First-principles data

PET-MAD-S 1.6 (machine-learned potential) run on tetragonal LaCu2B2C [I4/mmm, No. 139] finished: mean atomic volume = 12 Å³ per atom
DFT (PBEsol) run on tetragonal Zn2SnSiP4 [I-4, No. 82] finished: mean atomic volume = 20 Å³ per atom
BEEF-vdW run on Mo2AsP [Imm2] finished: mean atomic volume = 16 Å³ per atom
DFT-LDA run on tetragonal Ti2Si [I4/mcm, No. 140] finished: mean atomic volume = 15 Å³ per atom
r2SCAN+D3(BJ)-ATM run on tetragonal Cu2InAlSe4 [I-4, No. 82] finished: mean atomic volume = 23 Å³ per atom
r2SCAN meta-GGA run on tetragonal VFe3 [I4/mmm, No. 139] (remark: doubtful) finished: mean atomic volume = 12 Å³ per atom
HSE03 run on NiCu4 [I4/m], +2.4% biaxial strain in the (001) plane finished: mean atomic volume = 12 Å³ per atom
PET-OMAD-S (machine-learned potential) run on tetragonal BaPtCuGe2 [I-4m2, No. 119] finished: mean atomic volume = 21 Å³ per atom
DFT (PBEsol) run on beta-TeO3, biaxial ε∥ = -4.5%, (11-20) plane finished: mean atomic volume = 11 Å³ per atom [measured: unstrained TeO3 (R-3c): volume 11.27 Å³/atom (diffraction)]
r2SCAN meta-GGA run on tetragonal Ni5SiAs [P4/mmm, No. 123], uniaxially strained by -0.5% along [001] finished: mean atomic volume = 12 Å³ per atom
DFT (PBEsol) run on rhombohedral Pb7S5SeTe [R3m, No. 160] finished: mean atomic volume = 27 Å³ per atom
rVV10 run on triclinic Sb2S3 [P-1, No. 2] finished: mean atomic volume = 29 Å³ per atom [measured: Sb2S3 (Pnma): volume 24.16 Å³/atom (diffraction)]
DFT (PBEsol) run on Na2LaSbTe4 [P2/m] finished: mean atomic volume = 32 Å³ per atom
r2SCAN meta-GGA run on ilmenite-type CuVO3 [R-3] finished: mean atomic volume = 10 Å³ per atom
MS-B86bl run on hexagonal CsY2TlSe4 [P-6m2, No. 187], uniaxially strained by -1% along [0001] finished: mean atomic volume = 32 Å³ per atom
HSEsol+SOC run on Ti5Mo [P-3m1] finished: mean atomic volume = 16 Å³ per atom
DFT-LDA run on cubic perovskite CsMgCl3 [Pm-3m] finished: mean atomic volume = 24 Å³ per atom
HSE06 hybrid DFT run on wurtzite MgTe [P6_3mc, No. 186] finished: mean atomic volume = 34 Å³ per atom [measured: volume 32.42 Å³/atom (diffraction)]
r2SCAN meta-GGA run on Ni3In [P63/mmc], +1.5% biaxial strain in the (11-20) plane finished: mean atomic volume = 13 Å³ per atom
DFT (PBEsol) run on cubic ZnPtAs [F-43m, No. 216] finished: mean atomic volume = 17 Å³ per atom
r2SCAN meta-GGA run on cubic ScZrRhCu [F-43m, No. 216], biaxial ε∥ = +1.5%, (001) plane finished: mean atomic volume = 17 Å³ per atom
BEEF-vdW run on rhombohedral Ca4Ga2Al [R-3m, No. 166] finished: mean atomic volume = 29 Å³ per atom
r2SCAN meta-GGA run on cubic PdCuZnAl [F-43m, No. 216] finished: mean atomic volume = 13 Å³ per atom
PET-MAD-S 1.6 (machine-learned potential) run on monoclinic Na5H3F2 [C2/m, No. 12] finished: mean atomic volume = 13 Å³ per atom
r2SCAN+SOC run on orthorhombic SnPbSi [Imm2, No. 44] finished: mean atomic volume = 31 Å³ per atom
PET-OMAD-S (machine-learned potential) run on tetragonal Al2TeSe4 [I4/m, No. 87] finished: mean atomic volume = 25 Å³ per atom
PET-OMAD-S+D3(BJ) (machine-learned potential) run on trigonal Sn3S2Se4 [P-3m1, No. 164] (remark: doubtful: it relaxed to a cell whose proportions differ from the given one's by over 8%) finished: mean atomic volume = 23 Å³ per atom
DFT (PBEsol) run on hexagonal Ru7Ir [P-6m2, No. 187] finished: mean atomic volume = 13 Å³ per atom
GFN1-xTB (tight binding) run on cubic InN [F-43m, No. 216], uniaxially strained by +1% along [110] finished: mean atomic volume = 17 Å³ per atom [measured: unstrained InN (P63mc): volume 15.39 Å³/atom (diffraction)]
r2SCAN+SOC run on orthorhombic VW [Cmmm, No. 65] finished: mean atomic volume = 15 Å³ per atom
optB88-vdW run on rhombohedral CsLaSeTe [R3m, No. 160] finished: mean atomic volume = 39 Å³ per atom
DFT-LDA run on trigonal Hf2SnS3Se3 [P3m1, No. 156], biaxial ε∥ = +3%, (0001) plane finished: mean atomic volume = 23 Å³ per atom